Calculated properties

trigonal ordered GaSe₀.₇₅S₀.₂₅ in P3m1, (0001) plane strained biaxially by +1% by HSE06@PBE => computed minimum direct energy gap 1.379 eV
ZnO in P42/mnm by GGA-PBE => computed minimum direct energy gap 0.737 eV [experiment: ZnO (P63mc): band gap 3.2 eV (bulk)]
WMoS₃Se, two-dimensional (2D) nanosheet by HSE => computed minimum direct energy gap 2.306 eV
ScLaBiAlO6 in R3 by r²SCAN => computed minimum direct energy gap 3.412 eV
Al3NO3 in R-3m, +2% uniaxial strain along [0001] by HSE06@PBE => computed minimum direct energy gap 5.687 eV
MgCaCl4 in P2/m by HSE06@PBE => computed minimum direct energy gap 6.440 eV
InGaAlP3 in Cm, -0.5% uniaxial strain along [010] by PBE+D3(BJ) => computed minimum direct energy gap 1.684 eV
rock-salt aluminum nitride, (111) plane strained biaxially by +1% by GW (G₀W₀@PBE) => computed minimum direct energy gap 6.764 eV [experiment: AlN (F-43m): smallest direct gap 5.93 eV (film, spectroscopic ellipsometry)]
trigonal CaMg₂Sb₂ in P-3m1, -0.5% uniaxial deformation along [11-20] by GW (G₀W₀@LDA) => computed minimum direct energy gap 1.983 eV
orthorhombic W₃MoS₆Se₂ in Imm2, (010) plane strained biaxially by +2% by B3LYP => computed minimum direct energy gap 1.856 eV
tetragonal SrCdF₄ in P4/mmm, fixed SrPbF₄ cell by r²SCAN => computed minimum direct energy gap 4.405 eV
monoclinic ordered Hf₀.₅Zr₀.₅O₂ in Pc, +1.6% biaxial strain parallel to (001), zero out-of-plane strain by HSE06@PBE => computed minimum direct energy gap 6.119 eV
Li8GeO6 in P63cm, +4.5% uniaxial strain along [1-100] by HSE => computed minimum direct energy gap 5.596 eV
theta-Al2O3 in C2/m by PBE+D3 => computed minimum direct energy gap 4.948 eV [experiment: Al2O3 (sapphire, R-3c): band gap 9.0 eV (300 K)]
AlBN2, sheet by PBE0@PBE => computed minimum direct energy gap 5.362 eV
ScIn3N4 in P3m1 by PBE0 => computed minimum direct energy gap 2.200 eV
cubic BTO, (111) plane strained biaxially by -3% by HSE => computed minimum direct energy gap 3.026 eV [experiment: unstrained BaTiO3 (Pm-3m): band gap 3.41 eV (thermal gap from high-temperature equilibrium conductivity (above 600 C), conductivity minimum vs PO2)]
Bi3SbS6, sheet by HSE => computed minimum direct energy gap 1.726 eV
trigonal Mo₂S₂SeTe in P3m1 by GGA-PBE => computed minimum direct energy gap 1.290 eV
rhombohedral YInN₂ in R-3m by GGA-PBE => computed minimum direct energy gap 1.607 eV
orthorhombic Pb₂SbVO₆ in Amm2, fixed Pb₂SbNbO₆ cell by GGA-PBEsol (remark: doubtful: the gap is so narrow that the bands may be crossed or inverted) => computed minimum direct energy gap 0.215 eV
LiAlO2 in Pna21, on the lattice of LiGaO2 by LDA => computed minimum direct energy gap 4.774 eV
monoclinic Mg₃Zn₃Ga₄N₈ in C2, fixed Mg₃Zn₃Al₄N₈ cell by GGA-PBE => computed minimum direct energy gap 1.352 eV
PbFCl-type zirconium oxysulfide, (110) plane strained biaxially by -3.6% by HSE => computed minimum direct energy gap 1.601 eV
cubic ordered Ge₂.₅Si₀.₅N₄ in F-43m, +1.5% [001] uniaxial strain, lateral dimensions fixed by HSE06@PBE => computed minimum direct energy gap 2.889 eV
BiSbTe3 in P21/m by HSE03 => computed minimum direct energy gap 0.365 eV
BeCl2 in P-3m1 by HSE06@PBE => computed minimum direct energy gap 7.675 eV
monoclinic Y₂Sc₃N₅ in C2/m, +3% biaxial strain parallel to (100), zero out-of-plane strain by GGA-PBE (remark: doubtful: the gap is so narrow that the bands may be crossed or inverted) => computed minimum direct energy gap 0.767 eV
trigonal Pb₃ZrHf₂O₉ in P-3m1 by PBE0 => computed minimum direct energy gap 4.429 eV
rhombohedral ordered In₁.₅Ga₀.₅O₃ in R3, (0001) plane strained biaxially by -1.5% by GGA-PBEsol => computed minimum direct energy gap 1.550 eV
B2PN, sheet, +1.5% biaxial strain in its plane by WC => computed minimum direct energy gap 1.896 eV
monoclinic TiSiO₄ (titanium orthosilicate) in C2, (001) plane strained biaxially by -1% by MS2 => computed minimum direct energy gap 4.432 eV